| formula | space group | case | theory | remark | result | lab value |
|---|---|---|---|---|---|---|
| CuZnGaTe₃ | #8 | - | Boltzmann equation in r²SCAN+rVV10 | - | fractional contribution of intermode tunnelling to κph at T = 300 K from the phonon Boltzmann equation in r2SCAN 0.53 %; ratio of largest to smallest principal lattice thermal conductivity at 300 K from the phonon Boltzmann equation at the r²SCAN level 1.19; κ_lat along the lowest-conductivity axis (T = 300 K, BTE, r²SCAN) 10.85 W m⁻¹ K⁻¹; mean fractional phonon linewidth at T = 300 K from r²SCAN Boltzmann transport calculations 1.08 %; mean phonon thermal conductivity κph at 300 K calculated using r2SCAN with van der Waals corrections 11.81 W m⁻¹ K⁻¹ | - |
| In₂TiO₅ | #62 | temperature: 300, mass of: Ti, mass: 178.5 | Boltzmann equation in the hybrid HSE06, with Ti's mass set to 178.5 | - | average κL at 300 K (HSE06 BTE, one element's mass modified) 4.44 W m⁻¹ K⁻¹; largest principal value of the HSE06 BTE lattice thermal conductivity tensor at 300 K after mass substitution on one element 5.42 W m⁻¹ K⁻¹; lowest directional κL at 300 K from the HSE06 phonon Boltzmann transport equation with one element's mass modified 3.73 W m⁻¹ K⁻¹; κph along the most conductive direction divided by κph along the least conductive at 300 K (Peierls–Boltzmann equation, HSE06, one element's mass artificially changed) 1.45; average isotopically pure lattice thermal conductivity at 300 K (BTE, HSE06, atomic mass of one element changed) 4.47 W m⁻¹ K⁻¹; phonon ⟨Γ/ω⟩ at 300 K (HSE06, BTE, modified mass for one element) 3.63 % | - |
| Mn₃Co₄Si (1 1 6) surface | #139 | - | DFT-r2SCAN | - | surface formation energy 2.5 J m-2 | - |
| BaSrMgP₂ | #36 | - | TASK | - | calculated Eg,dir^TASK − Eg,fund^TASK 0.18 eV | - |
| Sc₃Hf₂Sb₃ | #193 | - | r²SCAN+rVV10 | - | bulk modulus 99 GPa | - |
| Na2GeP2 | Ibam | - | strained cells' stresses (r²SCAN+rVV10) | - | longitudinal elastic constant supplied to AMSET 49 GPa | - |
| AgCu2SbS4 | Pmn21 | - | DFT-HSE06 | - | calculated minimum direct energy gap 0.54 eV | - |
| Ba₂N | #166 | - | DFT-PBEsol | - | lowest principal resistivity ρ_min at 300 K (phonon scattering only) 81.53 micro-ohm cm; electrical resistivity anisotropy ratio (max/min) 6.15; phonon-limited electrical resistivity at 77 K from the Ziman formula 16.90 micro-ohm cm; phonon-limited temperature coefficient of resistivity α (300 K) 0.370 % per K; τ_Drude(300 K) 8.6 fs; unscreened plasma energy ħω_p calculated with the PBEsol functional 2.24 eV | - |
| RhAs₂ | #14 | - | DFT-r2SCAN | - | BTE-calculated LTC along the a axis at 300 K using r2SCAN 27.22 W m⁻¹ K⁻¹; b-axis lattice thermal conductivity at 300 K from the Boltzmann transport equation with r2SCAN 30.58 W m⁻¹ K⁻¹; κL along c at 300 K (r2SCAN-BTE) 29.48 W m⁻¹ K⁻¹; κ-weighted median phonon MFP (r2SCAN, BTE, 300 K) 81.0 nm; direction-averaged phonon thermal conductivity of the isotopically pure crystal at 300 K from the Boltzmann transport equation with r2SCAN 28.55 W m⁻¹ K⁻¹; relative weight of four-phonon processes in the scattering of heat-conducting phonons at 300 K (r2SCAN Boltzmann transport) 5.0 % | - |
| Pd₃Te₂ | #63 | - | DFT-r2SCAN | - | width of the photon-energy interval showing hyperbolic behaviour 0.00 eV; chroma √(a*² + b*²) 14; CIELAB lightness 80; redness (a*) 2; CIE b* 14; lowest of the three principal plasma energies 3.50 eV | - |
| Ba3Pt7B2 | R-3m | - | DFT-PBEsol | - | resistivity of a square wire of width 8 nm at 300 K, including spin-orbit coupling 36.2 micro-ohm cm | - |
| Ti4GaC2 | Cmcm | - | DFT-PBEsol | - | room-temperature resistivity 30 micro-ohm cm | - |
| Na3Co2SbO6 | C2/m | - | r²SCAN+U | without scattering by spins | a-axis lattice thermal conductivity κ_lat at 300 K (r2SCAN+U, phonon BTE) 8.73 W m⁻¹ K⁻¹; lattice thermal conductivity along the b axis at 300 K (BTE, r2SCAN+U) 7.84 W m⁻¹ K⁻¹; κL along c at 300 K (r2SCAN+U, phonon BTE) 5.70 W m⁻¹ K⁻¹; largest principal value of the r2SCAN+U BTE lattice thermal conductivity tensor at 300 K 8.74 W m⁻¹ K⁻¹; directionally averaged isotopically pure lattice thermal conductivity κ_lat at 300 K from the Boltzmann transport equation with r²SCAN+U 7.34 W m⁻¹ K⁻¹ | - |
| gamma-Ca₂SiO₄ | - | - | r²SCAN+rVV10 | - | volume per atom 14 Å3/atom | volume 13.81 Å³/atom (diffraction) |
| Mg₂RuSi₂ | #71 | - | DFT-r2SCAN | - | total magnetic moment per atom 0.0 μ_B/atom | - |
| Ba₄Ta₂O₉ | #176 | wavelength: 589 | HSE06 with independent particles | - | optical absorption coefficient at 589 nm (HSE06 bands) 0 per μm; electronic contribution to the relative permittivity from HSE06 bands at the independent-particle level 3.51; HSE06 Abbe number 41.7 | - |
| ScIn₃S₆ | #146 | - | r²SCAN+rVV10, averaged at 300 K | - | mean hole effective mass mh* 1.38 m_e | - |
| K₂MgGeTe₄ | #121 | - | r²SCAN+rVV10 | - | ρ 4.37 g/cc; energy relative to the most stable decomposition products -28 meV/atom; cohesive energy 3.07 eV/atom | - |
| ZnAl₄As₄Se | #160 | temperature: 300, mass of: Se, mass: 32.1 | Boltzmann equation in the hybrid HSE06, with Se's mass set to 32.1 | - | relative coherence contribution to the lattice thermal conductivity at 300 K (BTE, HSE06, mass of one element modified) 0.00 %; proportion of heat-carrying phonon scattering due to 4-phonon interactions at 300 K (Peierls-Boltzmann equation, HSE06 hybrid functional, one element assigned a different mass) 13.0 %; MFP above which phonons carry half of the heat at 300 K (HSE06 Boltzmann transport, mass of one element altered) 262.0 nm; κL along a at 300 K (HSE06 BTE, one element's mass changed) 33.34 W m⁻¹ K⁻¹; lattice thermal conductivity along the b axis at 300 K from the Boltzmann transport equation in HSE06 with the atomic mass of one element changed 33.34 W m⁻¹ K⁻¹; lattice thermal conductivity along the c axis at 300 K (BTE, HSE06) with the atomic mass of one element altered 23.43 W m⁻¹ K⁻¹ | - |
| Pb₂O₃ | #14 | - | DFT-r2SCAN | - | E_f -1.1 eV/atom | formation enthalpy -491.7 kJ/mol, or -1.019 eV/atom (298 K) |
| Sc₃Si₂ | #127 | - | r²SCAN+rVV10 | - | bulk modulus 97 GPa | - |
| Ir₂AuBe₃ | #123 | - | DFT-r2SCAN | - | current spin polarization (I_maj − I_min)/(I_maj + I_min) 0.00 %; smallest principal plasma frequency 5.39 eV; highest Drude plasma frequency along any direction 7.24 eV; resistivity × mean free path (ρλ) 12.2 10⁻¹⁶ Ω m²; minimum ρλ over the transport axes 10.1 10⁻¹⁶ Ω m²; ρλ figure of merit along the least favorable axis 20.6 10⁻¹⁶ Ω m² | - |
| CsGdCdTe₃ (0 4 1) surface | #63 | - | r²SCAN+rVV10 | - | surface formation energy 0.4 J m-2 | - |
| Al₈Si | #139 | - | DFT-r2SCAN | - | volume per atom 16 Å3/atom | - |